{"compound": "Al₂GaN₂As", "space_group": "P3m1", "method": "GGA-PBEsol", "formation enthalpy [eV per atom]": -0.64}
{"compound": "Bi₂O₃", "space_group": "R3̄c", "experiment": "Bi2O3 (P21/c): static permittivity 40", "method": "GGA-PBEsol", "static dielectric constant κ": 46.8}
{"compound": "Zr3SSe5", "space_group": "P3m1", "system": "at 2 GPa", "method": "r2SCAN+D3(BJ)", "cell length a [Å]": 3.731, "c lattice constant [Å]": 17.74, "D_calc [g cm⁻³]": 5.439, "mean nearest-neighbor separation [Å]": 2.647, "minimum distance from Zr to its nearest neighbors [Å]": 2.556, "largest Zr–ligand distance in the first coordination shell [Å]": 2.686}
{"compound": "Ni₅AuSn₆", "space_group": "R3̄", "method": "GGA-PBEsol", "lowest q = 0 optical phonon frequency ν_opt (minus sign if imaginary) [cm-1]": 69.62}
{"compound": "HfZrGe₂O₈", "space_group": "Cm", "method": "SevenNet-0+D3(BJ) (machine-learned potential)", "K0 [GPa]": 175}
{"compound": "Cd₅Se₃Te₂", "space_group": "Imm2", "experiment": "CdSe0.6Te0.4 (hexagonal, P63mc): band gap 1.55 eV (film, optical absorption)", "method": "SOGGA11-X", "calculated band gap Eg [eV]": 2.65}
{"compound": "ScInAlN₃", "space_group": "P3m1", "system": "-0.75% strain applied along the [11̄00] axis", "method": "GGA-PBEsol", "lowest q = 0 optical phonon frequency ν_opt (minus sign if imaginary) [cm-1]": 131.3, "direction-averaged lattice contribution to the thermal conductivity at room temperature [W/(m·K)]": 9.787, "300 K lattice thermal conductivity (LTC) transverse to the c axis [W/(m·K)]": 10.54, "c-axis component of the lattice thermal conductivity tensor at room temperature [W/(m·K)]": 8.276, "isotopically pure lattice thermal conductivity κ_pure at room temperature, averaged over x, y and z [W/(m·K)]": 9.794}
{"compound": "NaCa₂PO", "space_group": "P4/mmm", "method": "r2SCAN meta-GGA", "volume [A^3/atom]": 18.9}
{"compound": "InSnAs", "space_group": "F-43m", "method": "PET-OMat-S (machine-learned potential)", "formation enthalpy [eV per atom]": 0.20}
{"compound": "MgZnO₂", "space_group": "Pmn2₁", "system": "+1.6% biaxial strain parallel to (001), zero out-of-plane strain", "method": "r2SCAN meta-GGA", "strain energy per atom [meV/atom]": 5.497, "⟨σ∥⟩ (tension positive) [GPa]": 4.480}
{"compound": "MoAlB₄", "space_group": "P6/mmm", "method": "DFT-LDA", "volume [A^3/atom]": 8.3}
{"compound": "HfZr₂GeO₈", "space_group": "Cmm2", "method": "r2SCAN meta-GGA", "lowest q = 0 optical phonon frequency ν_opt (minus sign if imaginary) [cm-1]": 77.96, "relative permittivity εr (electronic contribution, averaged over directions)": 4.537, "static refractive index n(0) averaged over directions": 2.130}
{"compound": "MgH₂CdO₂Cl₂", "space_group": "P3m1", "method": "rev-vdW-DF2", "calculated band gap Eg [eV]": 3.00}
{"compound": "SrSnTe₂", "space_group": "R3̄m", "method": "PET-MAD-S 1.6 (machine-learned potential)", "stiffness matrix element C44 [GPa]": 33.98, "νH": 0.246, "polycrystalline longitudinal sound velocity [km s⁻¹]": 3.526, "polycrystalline shear wave velocity [km s⁻¹]": 2.047, "elastic-constant Debye temperature TD [K]": 206.4}
{"compound": "Sr6Al4As5P3", "space_group": "P1", "method": "GGA-PBEsol", "remark": "doubtful", "relative permittivity εr (electronic contribution, averaged over directions)": 9.197, "static refractive index n(0) averaged over directions": 3.033}
{"compound": "Ba₂LaNbO₆", "space_group": "C2/m", "system": "+1% strain applied along the [010] axis", "method": "GGA-PBEsol", "strain energy per atom [meV/atom]": 0.669, "stress along the uniaxial loading direction (positive for tension) [GPa]": 1.346}